First-principles data

formula & symmetry & case & theory & remark & result & experimental value \\
\hline
W3Mo & Cmmm & - & HSE06 & without LO-TO splitting & maximum zone-center phonon frequency (no LO-TO splitting) 251 1/cm & - \\
Ca3NSb & Pm-3m & at 4.5 GPa & PBEsol & - & lowest optical phonon frequency at Γ (imaginary shown as negative) 119.5 1/cm; average lattice thermal conductivity at 300 K 8.201 W m⁻¹ K⁻¹; isotopically pure lattice thermal conductivity κ_pure at 300 K, averaged over x, y and z 8.402 W m⁻¹ K⁻¹ & - \\
trigonal AlSc2N3 & P-3m1, #164 & - & HSE06 & - & theoretical direct band gap 3.006 eV & - \\
Ti2AlSi & P4/mmm & - & PBEsol+DMFT & - & largest persistent d-electron local moment in the paramagnet 0.156 Bohr magnetons; largest instantaneous d-shell magnetic moment 1.636 Bohr magnetons; QP mass enhancement 1.194 & - \\
orthorhombic PtSrO3 & Imma, #74 & (100) in-plane biaxial strain of -2% & HSE06 & without LO-TO splitting & maximum zone-center phonon frequency (no LO-TO splitting) 757 1/cm & - \\
YSc2S3 & P-3m1 & - & PBEsol & - & near-Fermi-level density of states (DOS, window half-width ≈ 0.2 eV) 0.465 states/eV per atom; polycrystalline shear modulus in the Voigt-Reuss-Hill approximation 55.57 GPa; polycrystalline Young's modulus (Hill) 142.2 GPa; c11 177.6 GPa; c12 56.71 GPa; c13 87.16 GPa & - \\
NiCu & Pmma & - & PBEsol & - & theoretical electronic band gap 0.0 eV & - \\
rhombohedral ordered PbSe0.5Te0.5 & R-3m, #166 & (0001) in-plane biaxial strain of -1.5% & PBEsol & - & energy relative to the unstrained structure 2.989 meV atom⁻¹; average in-plane stress (tensile positive) -1.048 GPa & - \\
tetragonal ThCs2Cl5I & I4mm, #107 & - & MACE-MPA-0 (machine-learned potential) & - & cell volume per atom 42 Å3/atom & - \\
orthorhombic LuAlO3 (LuAP) & Imma, #74 & - & PBEsol+D3 & - & theoretical direct band gap 4.464 eV & - \\
orthorhombic ZnMg2PbSeTe3 & Amm2, #38 & - & HSE06 & - & electron effective mass m* 0.23 mₑ & - \\
monoclinic AlPtF6 & C2/m, #12 & - & r2SCAN+rVV10 & doubtful: the average over energy may be far from the value at the Fermi level itself, and can even change the other way & near-Fermi-level density of states (DOS, window half-width ≈ 0.2 eV) 0.682 states/eV per atom & - \\
tetragonal AlPd2ScSr & I-4m2, #119 & - & r²SCAN & - & near-Fermi-level density of states (DOS, window half-width ≈ 0.2 eV) 0.640 states/eV per atom; isotropically averaged Drude plasma energy 3.830 eV; basal-plane Drude plasma energy ħω_p 3.958 eV; Drude plasma frequency for light polarized along c 3.561 eV; product of resistivity and electron mean free path, averaged over directions 15.60 10⁻¹⁶ Ω m²; (ρλ)_ab 14.68 10⁻¹⁶ Ω m² & - \\
Al2WO6 & P-31m & -3.6% biaxial strain in the (0001) plane & r2SCAN+D3(BJ)-ATM & without LO-TO splitting & maximum zone-center phonon frequency (no LO-TO splitting) 931 1/cm & - \\
SrPdSi & P63/mmc & - & r²SCAN & - & lowest optical phonon frequency at Γ (imaginary shown as negative) 66.37 1/cm & - \\
cubic AlAuTi & F-43m, #216 & - & r²SCAN & - & harmonic mean of the directional hole effective masses 1.630 mₑ & - \\
phenacite-type germanium nitride & - & (10-10) in-plane biaxial strain of -3% & r²SCAN & - & length of lattice vector c 2.988 angstrom; D_calc 5.468 g/cm^3; average nearest-neighbor distance 1.810 angstrom; d_min(N–first shell) 1.803 angstrom; longest N bond length in the first coordination shell 1.842 angstrom; (10-10) out-of-plane strain 2.457 % & unstrained Ge3N4 (P63/m): a = 8.038, c = 3.074 Å (powder); unstrained Ge3N4 (hexagonal): density = 5.25 g/cm³ (powder, 298 K) \\
wurtzite cadmium sulfide & P63mc, #186 & +2% uniaxial deformation along [0001] & AM05 & doubtful & total (electronic + ionic) dielectric constant 10 & unstrained CdS (hexagonal, P63mc): static permittivity = 8.9 (single crystal) \\
triclinic Cu3Ni3Ru3Nb2Ta & P-1, #2 & - & HSE06 & - & theoretical electronic band gap 0.0 eV & - \\
rhombohedral Y6SbO12 & R-3, #148 & - & HSE12s & - & theoretical electronic band gap 0.0 eV & - \\
tetragonal NbKRb2O4 & I-42m, #121 & - & HSE06 & without LO-TO splitting & maximum zone-center phonon frequency (no LO-TO splitting) 828 1/cm & - \\
monoclinic Al4CuMg & C2/m, #12 & at the lattice parameters of MgAgAl4 & HSE06 & - & theoretical electronic band gap 0.0 eV & - \\
orthorhombic Ca2Cs2Br5Cl & Amm2, #38 & - & PBEsol & - & formation energy per atom -2.2 eV atom⁻¹ & - \\
tetragonal Sc2HgSe4 & P-42m, #111 & - & r²SCAN & - & harmonic mean of the directional hole effective masses 1.375 mₑ & - \\